orthorhombic CsFeO2 (Ima2) | r²SCANh | largest atomic moment 3.64 μB | magnetisation 0.00 T | lead of parallel spins over the best other order -384 meV per magnetic atom [measured: CsFeO2 (Pbca): ordered moment = 3.9 μB (for Fe, neutron powder diffraction)]